DFT results

1. Ag2 As1 Ge4 Sb5 (No. 8): optB88-vdW D(E) averaged from about 0.4 eV below to about 0.4 eV above E<sub>F</sub> 0.216 states/eV per atom
2. Cd3N2 (C2/m): r2SCAN meta-GGA wavenumber of the lowest-lying optical phonon at the Brillouin zone centre (negative if imaginary) 40.33 cm⁻¹
3. zinc-blende magnesium selenide, P = 0.5 GPa: AM05 atomic volume 27 Å³ per atom
4. Al4PAsSb2 (Amm2): DFT-LDA B<sub>0</sub> 67 GPa
5. Ag2 Au1 Pt1 (No. 160): r2SCAN meta-GGA wavenumber of the lowest-lying optical phonon at the Brillouin zone centre (negative if imaginary) 39.70 cm⁻¹
6. SnGeSSe (R3m), at 1 GPa: HSE06 hybrid DFT computed band gap 0.4 eV
7. Hg1 S2 Se2 Zn3 (No. 6), uniaxial strain ε = +3% along [100]: Stillinger-Weber (force field) (remark: without LO-TO splitting) ω<sub>max</sub>(Γ) 436 cm⁻¹
8. Ag1 Cd1 Li1 Se3 Si1 Te1 (No. 1): r2SCAN meta-GGA electron effective mass 0.18 mₑ
9. Ir1 Pt3 Si2 (No. 115): HSE12s D(E) averaged from about 0.2 eV below to about 0.2 eV above E<sub>F</sub> 0.114 states/eV per atom
10. B3 Ga1 N4 (No. 156): DFT-LDA electron effective mass 0.58 mₑ
11. MgLaSn (P63/mmc): DFT (PBEsol) basal-plane ρλ 32.40 10⁻¹⁶ Ω m², ρλ product along [001] 12.84 10⁻¹⁶ Ω m², ν<sub>H</sub> 0.219, polycrystalline longitudinal sound velocity 4.267 km/s, shear sound speed (polycrystalline) 2.558 km/s, elastic Debye temperature θ<sub>D</sub> 281.9 K
12. B4 Co4 Nb1 Ta1 (No. 65): r²SCAN+rVV10 computed band gap 0.0 eV
13. A15 V3Au (Pm-3n): PET-OMAD-S (machine-learned potential) B<sub>0</sub> 195 GPa
14. Zr2Ni2Sn (Cmmm), -0.75% biaxial strain in the (010) plane: r2SCAN meta-GGA wavenumber of the lowest-lying optical phonon at the Brillouin zone centre (negative if imaginary) 95.53 cm⁻¹
15. Ag1 Cs1 K1 Sb1 (No. 40): PET-OMat-S+D3(BJ) (machine-learned potential) B<sub>0</sub> 17 GPa
16. Pb3Ge3Si2 (Pmm2): HSE06 hybrid DFT (remark: doubtful: it includes the strain energy of another functional's geometry) formation enthalpy 0.3 eV per atom
17. Co1 Zr2 (No. 140): HLE17 D(E) averaged from about 0.4 eV below to about 0.4 eV above E<sub>F</sub> 1.210 states/eV per atom
18. Au1 Zr1 (No. 129): MS-B86bl formation enthalpy -0.6 eV per atom
19. C4 Cd1 Hg1 N4 S4 (No. 82), uniaxial strain ε = -3% along [100]: SCAN0 computed band gap 4.5 eV [lab value: unstrained C4 Cd1 Hg1 N4 S4 (I-4): band gap = 3.27 eV]
20. Na2CdSiSe2Te2 (C2): SevenNet-0+D3(BJ) (machine-learned potential) wavenumber of the lowest-lying optical phonon at the Brillouin zone centre (negative if imaginary) 36.14 cm⁻¹
21. Pd1 Y3 Zn2 (No. 123): DFT (PBEsol) basal-plane ρλ 13.26 10⁻¹⁶ Ω m², ρλ product along [001] 26.31 10⁻¹⁶ Ω m², ν<sub>H</sub> 0.289, polycrystalline longitudinal sound velocity 4.405 km/s, shear sound speed (polycrystalline) 2.398 km/s, elastic Debye temperature θ<sub>D</sub> 286.9 K
22. Br3 Cl1 Cu1 Rb2 (No. 38), lattice parameters set to Rb<sub>2</sub>AgBr<sub>3</sub>Cl values: HSE06 hybrid DFT wavenumber of the lowest-lying optical phonon at the Brillouin zone centre (negative if imaginary) 31.61 cm⁻¹
23. Al1 Ga1 In2 Sb4 (No. 8): PET-OMAD-S (machine-learned potential) (remark: without LO-TO splitting) ω<sub>max</sub>(Γ) 299 cm⁻¹
24. Bi1 F6 Hg1 Na1 (No. 143): vdW-DF3-opt1 electron effective mass 2.30 mₑ